Calculated properties

Al2MgS4 (Pc, monoclinic) by evGW0 from PBE -> minimum direct band gap (evGW0) 5.74 eV [experimental value: Al2MgS4 (Pnma): band gap = 4.14 eV (single crystal, 300 K, optical energy gap)]
VLi3S4 (P-43m, cubic) by evGW0 from r²SCAN -> minimum direct band gap (evGW0) 4.81 eV
Bi2Ca2Ba (P-3m1, trigonal) by evGW0 from PBE -> minimum direct band gap (evGW0) 1.97 eV
IrLiS2 (P3m1, trigonal) by evGW0 from r²SCAN -> minimum direct band gap (evGW0) 2.34 eV
CaS2O3·6H2O (P-1) by evGW0 from r²SCAN -> minimum direct band gap (evGW0) 7.80 eV
Be2B2O5 (Ccc2, orthorhombic) by evGW0 from r²SCAN -> minimum direct band gap (evGW0) 10.95 eV